Experiment gives unstrained CdCsBr3 (P63/mmc) an optical gap of 4.1 eV (experimental value quoted from earlier work). We ran HSE06@PBE on CdCsBr3 (P6_3/mmc) (+1% uniaxial deformation along [11-20]) and found that its computed Eg^dir is 3.968 eV.
When MgZn2O3 (P3m1) (+0.75% biaxial strain in the (0001) plane) is calculated with PET-MAD-S 1.6 (machine-learned potential), the lowest zone-center optical phonon frequency (negative if imaginary) is 83.28 cm⁻¹.
Experimentally, unstrained Bi2S3 (Pnma) has a volume of 25.36 Å³/atom (diffraction). We ran PBE+D3(BJ) on bismuthinite (Bi2S3) (Pnma) (-1.2% biaxial strain parallel to (001)) and found that its volume is 23.9 Å³ per atom.
We ran PBEsol on BaNaF3 (Pm-3m) and found that its me* is 0.65 m0.
When TaSrTe3 (P6_3/mmc) is calculated with PBEsol, the calculated density is 7.191 g/cm³, the average nearest-neighbor distance is 2.963 Å, the cell length a is 7.626 Å, the lattice constant c is 5.973 Å and the avg. NN distance at the Sr site (12 neighbors) is 3.715 Å.
We ran PBEsol on VBiPb2O6 (P4/mmm) (pressurized to 6 GPa) (remark: not the ground state) and found that its cell length a is 4.092 Å, its lattice constant c is 8.008 Å, its calculated density is 9.540 g/cm³, its average nearest-neighbor distance is 2.095 Å, its d_min(V–first shell) is 1.791 Å and its longest V–neighbour distance in the first coordination sphere is 1.791 Å.
We ran PBE on Yb2SO (P4/mmm) (remark: doubtful) and found that its Voigt–Reuss–Hill shear modulus is 62.67 GPa, its Young's modulus (Voigt–Reuss–Hill average) is 148.2 GPa, its second-order elastic constant C11 is 159.2 GPa, its second-order elastic constant C12 is 50.84 GPa, its second-order elastic constant C13 is 22.98 GPa and its second-order elastic constant C33 is 187.3 GPa.
In experiments on NbN (Fm-3m), the volume is 10.50 Å³/atom (diffraction). When NbN (Fm-3m) is calculated with r2SCAN, the volume is 11.0 Å³ per atom.
We ran PBE on MoCr3O8 (P2/m) and found that its density of states N(E) averaged over approximately EF ± 0.4 eV is 0.320 states/eV per atom, its spin polarisation in the vicinity of the Fermi level is 66.19 % and its maximum spin magnetic moment on a single atom is 2.497 Bohr magnetons.
When ordered Hf0.5Ti0.5Si (P2_1/m) (+1% uniaxial deformation along [010]) is calculated with BLYP, the density of states N(E) averaged over approximately EF ± 0.2 eV is 0.262 states/eV per atom.
We ran PBEsol on ordered Nb0.5Ta0.5 (R-3m) and found that its enthalpy of formation is 0.31 eV per atom.
Experiment gives SiS2 (I-42d) a volume of 21.34 Å³/atom (diffraction). When tetragonal SiS2 (I-42d) is calculated with PBE, the volume is 23.0 Å³ per atom.
When W3NbS2Se6 (P3m1) (+3.6% biaxial strain parallel to (0001)) is calculated with r²SCAN+D3(BJ), the volume is 21.4 Å³ per atom.
When CrW2O9 (Cmmm) is calculated with PBEsol, the enthalpy of formation is -1.88 eV per atom.
We ran TPSS on RePtSe2Te2 (Pm) and found that its density of states N(E) averaged over approximately EF ± 0.2 eV is 0.505 states/eV per atom.
We ran PBEsol on AlSc2Y2N5 (Cm) and found that its directionally averaged hole effective mass (harmonic mean) is 0.553 m0.